Calculated properties

crystal; symmetry; system; functional; computed band gap [eV]; experiment
CaSn2O5; C2/c; -; DD-PBE0; 4.00; -
Pb3ZrTi2O9; Pm; uniaxially strained by +2.4% along [001]; B3LYP; 3.79; -
Ag3Cl5; C2/m; uniaxially strained by +1% along [010]; GGA-PBEsol; 0.00; -
Rb2AlF6; P-3m1; at 15 GPa; GGA-PBEsol; 0.00; -
SrRhCoSnSi; Imm2; -; TM; 0.00; -
ZrPtSn2S8; C2/m; -; HSE; 1.59; -
RuNi3Al4; P4/mmm; -; AM05; 0.00; -
LaTiNi2Ge2; P-3m1; +1% biaxial strain in the (0001) plane; rVV10; 0.00; -
SnI2O3S2; P3121; -; HSE06+D3(BJ); 1.80; -
NiAs-type niobium(II) sulfide; -; P = 7.5 GPa; PBEsol+DMFT; 0.00; -
SnGe5Se5Te; P2/m; at 1 GPa; WC; 0.00; -
Mg3S2Te; P63mc; -; LDA; 1.30; -
TiSn2NbSe8; P3m1; biaxially strained by -2% in the (0001) plane; HSE06+D3(BJ); 0.00; -
C3HBrTe3; P21/c; P = 4 GPa; r2SCAN+D3(BJ); 0.70; -
AlGaN2; P3m1; +1.2% uniaxial strain along [11-20]; HSE; 3.72; -
Pb3SeTe2; C2/c; -; GGA-PBEsol; 0.44; -
Mn2Al3Ga3; C222; biaxially strained by -2.4% in the (001) plane; GGA-PBEsol; 0.00; -
Cs3SO4H; P-43m; +1% uniaxial strain along [111]; r²SCAN; 3.09; -
MgGeAs2; I-42d; at 2 GPa; HSE; 1.74; -
NbCrN; P4/nmm; -0.8% biaxial strain in the (100) plane; HSE; 0.00; -
RbTlCu2H4; F-43m; in the unit cell of RbKCu2H4; r²SCAN; 1.64; -
MgCdRh8Zn4Sn2; I4/mmm; in the unit cell of MgCdRh8Zn4Ge2; HSE; 0.00; -
4H-stannic sulfide; P63mc; P = 6 GPa; HSE06+D3(BJ); 1.64; SnS2 (4-layer polytype, P63mc) at ambient pressure: band gap = 2.22 eV (optical absorption)
Tl2PbBr4; C2/m; uniaxially strained by -2.4% along [100]; r²SCAN; 2.41; -
Na3Cu3P2Se2S6; P1; -; HSE; 2.86; -
CuCo2Al3; I4/mmm; [100], [001] shear strain component = +4.5%; rev-vdW-DF2; 0.00; -
tungsten digermanide; I4/mmm; (110)-plane biaxial strain: +2.4%, cell clamped out of plane; HSE; 0.00; -
IrSbTe; P21/c; -; HSE; 0.45; -
SrNiSeO6; P312; -; GW (G₀W₀@PBE); 2.51; -
Ba5Ga6; P-6m2; in the unit cell of Ba5Al6; TPSS; 0.00; -
Nb7Pt; R-3m; -; LDA; 0.00; -
Sr3Ca3Zn2; P2/m; -; BEEF-vdW; 0.00; -